{"compound": "nickel monosilicide (NiSi)", "space_group": "Pmmn, No. 59", "method": "PBEsol", "mean density of states in a window of roughly ±0.2 eV centred on EF [states/eV per atom]": 0.277, "average electron speed at the Fermi level [10⁵ m/s]": 5.831, "G_Hill [GPa]": 78.31, "Young's modulus (Voigt–Reuss–Hill average) [GPa]": 206.5, "νH": 0.319, "speed of sound (longitudinal, polycrystalline) [km/s]": 6.790, "experiment": "NiSi (Pnma): Young's modulus 132 GPa (average for polycrystalline thin film)"}
{"compound": "Nb₅Ta₂", "space_group": "R3̄m, No. 166", "method": "r2SCAN+SOC", "mean density of states in a window of roughly ±0.2 eV centred on EF [states/eV per atom]": 1.355}
{"compound": "AlAuCuZr", "space_group": "F4̄3m, No. 216", "system": "same cell size and shape as ZrNiCuAl", "method": "PBEsol", "mean density of states in a window of roughly ±0.2 eV centred on EF [states/eV per atom]": 0.333, "Drude ħω_p (rms average over x, y and z) [eV]": 5.458, "ρ0λ averaged over transport directions [10⁻¹⁶ Ω m²]": 12.30}
{"compound": "AgCa₂", "space_group": "I4/mmm, No. 139", "method": "BLYP", "mean density of states in a window of roughly ±0.2 eV centred on EF [states/eV per atom]": 0.883, "average electron speed at the Fermi level [10⁵ m/s]": 4.179, "G_Hill [GPa]": 14.29, "Young's modulus (Voigt–Reuss–Hill average) [GPa]": 37.00, "single-crystal elastic constant C11 [GPa]": 49.70, "single-crystal elastic constant C12 [GPa]": 18.64}
{"compound": "CuPd₂Sc", "space_group": "P4/mmm, No. 123", "method": "HSE06", "mean density of states in a window of roughly ±0.2 eV centred on EF [states/eV per atom]": 0.264, "average electron speed at the Fermi level [10⁵ m/s]": 4.099}
{"compound": "NNb₂Zr", "space_group": "P4/nmm, No. 129", "method": "r2SCAN+SOC", "remark": "doubtful: the average over energy may be far from the value at the Fermi level itself, and can even change the other way", "mean density of states in a window of roughly ±0.2 eV centred on EF [states/eV per atom]": 0.675}
{"compound": "ordered Ba₀.₅Sr₀.₅PdGa", "space_group": "P3̄m1, No. 164", "method": "LDA+SOC", "mean density of states in a window of roughly ±0.2 eV centred on EF [states/eV per atom]": 0.651}
{"compound": "Ta", "space_group": "Im-3m", "system": "+6.75% shear strain between [110] and [001]", "method": "r2SCAN", "mean density of states in a window of roughly ±0.2 eV centred on EF [states/eV per atom]": 1.330, "average electron speed at the Fermi level [10⁵ m/s]": 5.875, "Drude ħω_p (rms average over x, y and z) [eV]": 8.840, "ρ0λ averaged over transport directions [10⁻¹⁶ Ω m²]": 4.276, "energy difference ΔE with respect to the unstrained lattice [meV/atom]": 19.30, "tangential stress [GPa]": 4.885, "experiment": "unstrained Ta (Im-3m): plasma energy 7.2 eV (295 K, Drude fit)"}